DFT results

## C15 LaOs2, no spin
r2SCAN meta-GGA results
volume: 19.2 Å³ per atom
experiment: LaOs2 (Fd-3m): volume 19.29 Å³/atom (diffraction)

## Ag4CdGe2S7 [Cc]
r2SCAN meta-GGA results
volume: 22.7 Å³ per atom
experiment: volume 22.37 Å³/atom (diffraction)